DFT results

Calculations on an ultrathin sheet of ScPd₅I₂ (I4/mmm) (1L) with DFT (LDA) yield a work function of 4.55 eV.
With r2SCAN+rVV10, we obtain for a (001)-oriented surface of ullmannite-type PdSbS (slab thickness = 9.4 Å) a work function of 4.94 eV.
Calculations on a (010)-oriented surface of PdNiGe₂ (P2₁/m) (slab thickness = 3.6 Å) with DFT-PBE yield a work function of 4.61 eV.
Calculations on a (001)-oriented surface of CoWP (Pnma) (slab thickness = 10.0 Å) with vdW-DF yield a work function of 4.12 eV.
With DFT-PBEsol, we obtain for a (001)-oriented surface of Cu2Sb-type MnAlGe (P4/nmm) (slab thickness = 11.7 Å) a work function of 4.62 eV.
With optB88-vdW, we obtain for a (112̄0)-oriented surface of HfZrTiN₃ (P3m1) (slab thickness = 9.4 Å) a work function of 3.30 eV.
With DFT-PBE, we obtain for a (001)-oriented surface of Ni₃Al₄ (C2/m) (slab thickness = 4.6 Å) a work function of 4.39 eV.
With DFT-PBEsol, we obtain for the (10-10) surface of WP (P63mc) (7.8 Å film) a work function of 4.75 eV.
Calculations on a (110)-oriented film of Li₂AgPb (approximately 9 Å thick, with Na on the outermost Pb sites) with DFT (LDA) yield a work function of 2.90 eV.
With DFT-PBEsol, we obtain for the (110) surface of MgCuSn (F-43m) (8.7 Å film) a work function of 4.32 eV.
Calculations on a (100)-oriented film of PdNiGeSi (approximately 8 Å thick, indexed in the unit cell of the ordered structure) with DFT-PBEsol yield a work function of 4.67 eV.
Calculations on a (100)-oriented surface of SrFe₂O₃ (Cmmm) (slab thickness = 3.8 Å) with DFT-PBEsol yield a work function of 3.35 eV.
Calculations on a (0001) film of Ag (about 7 Å thick) with DFT-PBE yield a work function of 4.45 eV.
Calculations on an ultrathin sheet of C (R3̄m) (layer count 3) with DFT-PBEsol yield a work function of 4.59 eV. Experiment gives C (P63/mmc) a work function of 4.8 eV (film, 7 layers, Kelvin probe force microscopy in ultra-high vacuum).
With DFT-r2SCAN, we obtain for a (10-10) film of MnSb (about 10 Å thick, with P for the outermost Sb) a work function of 4.72 eV.
With DFT-r2SCAN, we obtain for a (010)-oriented surface of W₃MoSi₈ (Immm) (slab thickness = 11.8 Å) a work function of 4.61 eV.
Calculations on a (111)-oriented surface of HgAg₃ (Pm3̄m) (slab thickness = 7.1 Å) with DFT (LDA) yield a work function of 4.80 eV.
Calculations on a (0001)-oriented surface of Li₅Sn₂ (R3̄m) (slab thickness = 19.8 Å) with DFT-PBE yield a work function of 3.54 eV.
With DFT-PBE, we obtain for a (110)-oriented surface of LaAlGe (I4₁md) (slab thickness = 6.0 Å) a work function of 3.41 eV.
With DFT-PBEsol, we obtain for the (010) surface of Ru2PtNi (C2/m) (8.1 Å film) a work function of 4.87 eV.
Calculations on an ultrathin sheet of Sn₄TeS₅Se₂ with DFT-PBEsol (remark: doubtful) yield a work function of 5.10 eV.
Calculations on a (001)-oriented surface of FeSi-type RuSi (slab thickness = 9.5 Å) with DFT-PBE yield a work function of 4.60 eV.
Calculations on a (112̄0)-oriented surface of PtPd₂Bi₃ (R3̄c) (slab thickness = 11.2 Å) with DFT-PBEsol yield a work function of 4.25 eV.
With DFT-r2SCAN, we obtain for a (110)-oriented surface of B2 TiZn (Pm3̄m) (slab thickness = 13.1 Å) a work function of 4.71 eV.
With DFT-PBEsol, we obtain for a (10-10) film of NiCu2Al3 (about 7 Å thick ({211} on the underlying cubic axes)) a work function of 4.40 eV.
With DFT-PBEsol, we obtain for a (001)-oriented surface of Ti₃CuAl₂ (P2/m) (slab thickness = 20.4 Å) a work function of 4.22 eV.
With DFT-PBEsol, we obtain for a (0001)-oriented surface of LiFe₆Ge₄ (R3̄m) (slab thickness = 6.4 Å) a work function of 4.94 eV.
With DFT-PBE, we obtain for an ultrathin sheet of MnPSe₃ a work function of 4.64 eV.
Calculations on the (11-20) surface of TaPbSe2 (P-6m2) (3.4 Å film) with DFT-PBE yield a work function of 4.31 eV.
Calculations on a (111) film of LiAl3 (about 12 Å thick) with r2SCAN+D4 yield a work function of 4.03 eV.
Calculations on a (111)-oriented film of Fe₃Pt (approximately 9 Å thick, with Ni on the outermost Fe sites) with DFT-PBEsol yield a work function of 4.98 eV.
Calculations on the (110) surface of Co2FeAl (Fm-3m) (4.0 Å film) with DFT-PBEsol yield a work function of 4.80 eV.